DFT results

At the PET-OMat-S (machine-learned potential) level, Ti2Nb4Ni5Ru (space group I4mm) shows a volume of 14.4 Å³ per atom.
At the vdW-DF-C09 level, CuSiSO₂ (space group No. 26) (under 1 GPa pressure) shows a calculated band gap of 0.00 eV.
According to DFT-LDA, CaMn₂Ge₂ (space group No. 69) has a net moment of 1.30 μB per atom.
According to DFT (PBEsol), BaFeAsO₆ (space group No. 149) (remark: not the ground state) has a hole mass (harmonic mean over directions) of 2.529 m_e, a shear modulus (Hill average) of 47.67 GPa, a Young's modulus (Hill average) of 125.1 GPa, an elastic constant C11 of 222.6 GPa, an elastic constant C12 of 100.6 GPa and an elastic constant C13 of 61.00 GPa.
At the HSE06 hybrid DFT level, NaBeSb (space group P63/mmc) shows a volume of 23.1 Å³ per atom. Experiment gives NaBeSb (P63/mmc) a volume of 23.10 Å³/atom (diffraction).
At the HSE06 hybrid DFT level, HfNiP (space group No. 194) shows a density of states within about 0.2 eV of the Fermi level of 0.390 states/eV per atom.
At the HSE12 level, PdIn₂ (space group No. 140) shows a calculated band gap of 0.00 eV.
According to TM, CaSb₂SnO₆ (space group No. 146) (remark: doubtful) has a mean electron mass of 0.81 electron masses.
At the HSE06 hybrid DFT level, Zn₂CdHgS₃Se (space group No. 38) (under biaxial strain of +2.25% in the (100) plane) shows a calculated band gap of 1.32 eV.
According to HISS, W₂TaAl₃ (space group No. 65) has a calculated band gap of 0.00 eV.
According to MACE-MPA-0 (machine-learned potential), IrPt4 (space group I4/m) (-1% uniaxial strain along [110]) (remark: without LO-TO splitting) has a top optical phonon of 163 cm⁻¹.
At the DFT-LDA level, InAl2P2Sb (space group P3m1) (+3.6% biaxial strain in the (0001) plane) shows a volume of 25.3 Å³ per atom.
At the HSEsol level, Hf2Sn (space group Cmmm) (+2% biaxial strain in the (100) plane) shows a calculated band gap of 0.00 eV.
At the DFT (PBEsol) level, Cs₂AuCl (space group No. 63) shows a mean electron mass of 0.71 electron masses.
According to HSE06 hybrid DFT, orthorhombic RuB₂ (remark: without LO-TO splitting) has a top optical phonon of 855 cm⁻¹.
At the Stillinger-Weber (force field) level, HgZn₄STe₄ (space group No. 160) shows a bulk modulus of 60 GPa.
At the GLLB-SC level, SnBr₂I₂ (space group No. 15) (remark: doubtful) shows a hole mass (harmonic mean over directions) of 2.321 m_e.
At the r2SCANh level, AcScTeO₆ (space group No. 149) (+1% uniaxial strain parallel to [0001]) shows a calculated smallest direct gap of 4.648 eV, an energy relative to the unstrained cell of 0.537 meV/atom and a uniaxial stress, positive in tension of 1.181 GPa.
According to r2SCAN meta-GGA, NbRu2Cu (space group P4/mmm) has a volume of 14.0 Å³ per atom.
At the SevenNet-0 (machine-learned potential) level, BaZnGa₂Mg (space group No. 119) shows a lowest optical phonon at the zone centre (negative if imaginary) of 47.05 cm⁻¹.
According to optB88-vdW, HfTi₃N₂ (space group No. 74) has a volume of 13.2 Å³ per atom.
According to r2SCAN+D4, CuAlS2 (space group P63/mmc) has a static permittivity of 9.2. As measured, CuAlS2 (I-42d) has a static permittivity of 7.78 (average over crystal directions).
At the DFT (PBEsol) level, Mo2RhC (space group P63/mmc) shows an energy of formation of -0.09 eV per atom.
At the HSEsol level, W₂SiP (space group No. 99) shows a bulk modulus of 274 GPa.